First-principles data

* Zr5BrCl3 (P3m1, #156), start: r²SCAN: G0W0@r2SCAN lifetime of electrons at 2 eV by G0W0 4.4 fs, inelastic mean free path of electrons at 2 eV by G0W0 1.7 nm, lifetime of holes at 2 eV by G0W0 4.8 fs, inelastic mean free path of holes at 2 eV by G0W0 0.6 nm, inelastic mean free path of electrons at 5 eV by G0W0 0.4 nm
* LiNbO3-type NiTiO3: r2SCAN meta-GGA bulk modulus 200 GPa
* SrCu2Ge2 (103) surface (I4/mmm, #139): r2SCAN+rVV10 work function 3.70 eV
* BaAu2Bi2 (I4/mmm), (103) surface: r2SCAN+rVV10 work function 3.25 eV
* alpha-ZnP2: r2SCANh calculated least direct gap 2.27 eV, density 3.58 g/cm³, energy above competing phases -122 meV/atom [measured: smallest direct gap 2.46 eV (optical spectra), density 3.51 g/cm³ (tetragonal)]
* SrLa5BiSe7 (P1, #1): r2SCAN meta-GGA shear modulus 30 GPa, Young's modulus 78 GPa
* NaY2S3 (P6_3/mmc, #194): r2SCAN meta-GGA density 3.69 g/cm³, energy above competing phases 28 meV/atom, cohesive energy 5.19 eV/atom, states at Fermi level 0.22 per eV per atom
* Cs2Pb2O3 (I213): r2SCAN meta-GGA formation energy -1.39 eV per atom
* ordered Mg2.5Zn0.5Sb2 (Pm, #6): HSE06 hybrid DFT calculated least direct gap 0.75 eV
* La3Ag (R-3c), (01-12) surface: r2SCAN+rVV10 surface energy 0.90 J/m²
* CuSc2PS2 (R3m, #160): r2SCAN meta-GGA density 3.74 g/cm³, energy above competing phases 72 meV/atom, cohesive energy 5.09 eV/atom
* GeRe2O6 (Pbcn, #60): Boltzmann equation in r2SCAN (remark: without scattering by spins) ratio of the best direction's lattice thermal conductivity to the worst's at 300 K by the Boltzmann equation in r2SCAN 1.71, lattice thermal conductivity in its worst direction at 300 K by the Boltzmann equation in r2SCAN 18.55 W/(m K), mean lattice thermal conductivity in r2SCAN at 300 K 24.8 W/(m K)
* NiPdO2 (Pmmm, #47): HSE06 hybrid DFT calculated least direct gap 0.99 eV, density 7.41 g/cm³, energy above competing phases 137 meV/atom
* BeGeN2 (P4_12_12, #92): r2SCAN meta-GGA bulk modulus 196 GPa
* Mo3C2 (Fddd): r2SCAN meta-GGA formation energy -0.04 eV per atom [measured: Mo3C2 (phase not stated): formation enthalpy -64 kJ/mol]
* Sr3GeN2 (201) surface (P4/mbm, #127): r2SCAN meta-GGA work function 1.98 eV
* BaMnAlF7 (C2/c), (101) surface: r2SCAN+U surface energy 0.58 J/m²
* Y2NbRu2 (C2/c): isotropic Eliashberg theory in r2SCAN superconducting temperature by isotropic Eliashberg theory 2.5 K
* CuTa3O8 (P2_1/c, #14): r2SCANh formation energy -2.75 eV per atom
* Sc2SiS (I4_1/amd, #141), spin-orbit: if heavy: r2SCAN meta-GGA phonon-limited resistivity at 300 K along the best direction in r2SCAN, with any correction for spin-orbit coupling 23.10 μΩ cm, ratio of the highest to the lowest resistivity by direction in r2SCAN, with any correction for spin-orbit coupling 1.01, phonon-limited resistivity at 77 K by Ziman's formula in r2SCAN, with any correction for spin-orbit coupling 1.75 μΩ cm, rise of the phonon-limited resistivity with temperature at 300 K in r2SCAN, with any correction for spin-orbit coupling 0.418 % per K, Drude lifetime of the electrons at 300 K in r2SCAN, with any correction for spin-orbit coupling 32.0 fs, plasma energy in r2SCAN 2.56 eV
* Mg9Zn3N8 (P4/mmm): r2SCAN meta-GGA volume 16.1 Å³ per atom
* Rb9In4As7 (P-1, #2): r2SCAN+rVV10 bulk modulus 20 GPa
* Hf3NiO (130) surface (Cmcm, #63), no spin: r2SCAN meta-GGA work function 3.82 eV
* Mn3GeAs4 (I-42m, #121): r2SCAN meta-GGA formation energy -0.17 eV per atom
* AlSiP (P3m1, #156): r2SCAN meta-GGA electronic permittivity by r2SCAN 8.91
* Ge3N4 (I-43d, #220): HSE06 hybrid DFT calculated least direct gap 3.46 eV
* SrAl6 (P4/mmm, #123): r2SCAN meta-GGA formation energy 0.01 eV per atom
* Mg3InGaSn3Sb8 (P-4): r2SCAN meta-GGA volume 34.0 Å³ per atom
* spinel Cu2GeO4 (I4_1/amd, #141): r2SCAN+U (remark: without scattering by spins) lattice thermal conductivity along a at 300 K by the Boltzmann equation in r2SCAN+U 25.70 W/(m K), lattice thermal conductivity along b at 300 K by the Boltzmann equation in r2SCAN+U 25.70 W/(m K), lattice thermal conductivity along c at 300 K by the Boltzmann equation in r2SCAN+U 6.62 W/(m K), lattice thermal conductivity in its best direction at 300 K by the Boltzmann equation in r2SCAN+U 25.70 W/(m K), mean lattice thermal conductivity with one isotope of each element at 300 K by the Boltzmann equation in r2SCAN+U 19.69 W/(m K)
* ordered BeGe0.5Si0.5N2 (Pc, #7): r2SCAN meta-GGA formation energy -1.08 eV per atom
* Nd7Mo7O30 (R-3, #148): r2SCAN+U volume 12.7 Å³ per atom
* beta-SrCN2 (R-3m): r2SCANh calculated band gap 4.21 eV